First-principles data

PBEsol predicts that Hf₂VN₃ (P2/m) (under biaxial strain of +2.4% in the (001) plane, other dimensions fixed) has a near-Fermi-level density of states (DOS, window half-width ≈ 0.4 eV) of 0.423 states/eV per atom, a spin polarisation of the electronic states near the Fermi level of 20.89 %, a maximum site-projected spin moment of 1.455 μB, a strain energy Es of 21.51 meV atom⁻¹ and a mean biaxial stress (tension positive) of 13.40 GPa. PBE gives Cu₂Te (C2/c) a minimum nearest-neighbour distance for Cu of 2.503 Å. MACE-MPA-0 (machine-learned potential) predicts that ordered Ba₀.₅Sr₀.₅MnO₃ (P6̄m2) (-1.2% [11̄00] uniaxial strain) (remark: not the ground state) has a mean atomic volume of 14 Å3/atom. HSE06 predicts that Cu2InAlO4 (P-3m1) (-1.5% uniaxial strain along [0001], other dimensions held) has a theoretical minimum direct band gap of 3.325 eV. PBEsol gives InAlN2 (R3m) (at 1.5 GPa) a ΔV/V0 of -0.905 %. LDA (VWN) gives Nb₂Cr₂CN (P4mm) a near-Fermi-level density of states (DOS, window half-width ≈ 0.2 eV) of 0.419 states/eV per atom. PET-OMat-S (machine-learned potential) predicts that Fe₃Ni₂ (P4/mmm) (-2.4% isotropic strain within the (001) plane) has a strain energy Es of 9.937 meV atom⁻¹ and a mean biaxial stress (tension positive) of -5.037 GPa. HSE03 predicts that Zn₅C₂Te (P6̄2m) (-3% isotropic strain within the (0001) plane) has a theoretical minimum direct band gap of 1.052 eV. revPBE gives GdAg₃B (Pm3̄m) (using the GdRh₃B cell parameters) (remark: doubtful) a near-Fermi-level density of states (DOS, window half-width ≈ 0.2 eV) of 0.352 states/eV per atom and a spin polarisation of the electronic states near the Fermi level of 32.11 %. HSE06 predicts that half-Heusler HfPtGe (F4̄3m) has a theoretical minimum direct band gap of 1.866 eV. PBEsol predicts that a sheet of MoS2 (-1.5% uniaxial strain along a shortest lattice vector) has a hole effective mass (harmonic mean over directions) of 0.563 m0, a strain energy Es of 2.869 meV atom⁻¹ and a 2D uniaxial stress σ (positive in tension) of -2.187 N/m. PBE gives HfPtSi (Pnma) (+3.6% biaxial strain in the (001) plane) a theoretical electronic band gap of 0.0 eV. PBEsol predicts that Pb₂Ge (Fm3̄m) has an elastic constant C44 of 4.70 GPa, an isotropic Poisson ratio (VRH) of 0.434, a longitudinal sound velocity vl (polycrystalline) of 2.465 km s⁻¹, a S-wave velocity of the polycrystalline material of 0.842 km s⁻¹ and an elastic Debye temperature θD of 92.17 K. GFN1-xTB (tight binding) predicts that Cu (under an applied pressure of 5 GPa) has a mean atomic volume of 13 Å3/atom. Experimentally, Cu (Fm-3m) at ambient pressure has a volume of 11.81 Å³/atom (diffraction). PET-OMat-S (machine-learned potential) gives Ta₂W₃NbC₆ (Cm) a G_VRH of 194.0 GPa, a Hill-averaged Young's modulus of 484.8 GPa, an isotropic Poisson ratio (VRH) of 0.250, a longitudinal sound velocity vl (polycrystalline) of 6.566 km s⁻¹, a S-wave velocity of the polycrystalline material of 3.793 km s⁻¹ and an elastic Debye temperature θD of 562.5 K. r2SCAN predicts that SrHfZn₂ (P4/mmm) (+2% [001] uniaxial strain) has a theoretical electronic band gap of 0.0 eV. mBJ predicts that Cu2PbO2 (C2/c) has a theoretical electronic band gap of 0.6 eV. Experiment gives it a band gap of 1.7 eV (powder, optical measurement). PBE gives Au₂ScGaO₄ (P3̄m1) a lattice constant a of 3.156 Å, a lattice constant c of 12.35 Å, a theoretical density of 8.927 g/cc and a mean nearest-neighbour (NN) spacing of 2.071 Å. PBEsol gives CdMn2O4 (I41/a) (remark: not the ground state) a mean atomic volume of 12 Å3/atom. r2SCAN+D3(BJ) gives TaPtS4 (P2/m) (at 1 GPa) a d_max from Ta to its first coordination shell of 2.473 Å and a ΔV/V0 of -2.602 %. PBE predicts that ordered ScTa₀.₅Nb₀.₅O₄ (P2) has a me* of 2.00 m0. PBE gives TiWCN (P3) a mean atomic volume of 11 Å3/atom. PBE predicts that cubic SrVO₃ (spin-unpolarized) has a mean atomic volume of 12 Å3/atom. When SrVO3 (Pm-3m) is measured, the volume is 11.33 Å³/atom (diffraction). PBE0@PBE predicts that wurtzite GaN (P63mc) (at 3 GPa) has a theoretical electronic band gap of 3.7 eV. Measurements on GaN (wurtzite, P63mc) at ambient pressure find a band gap of 3.5 eV (300 K).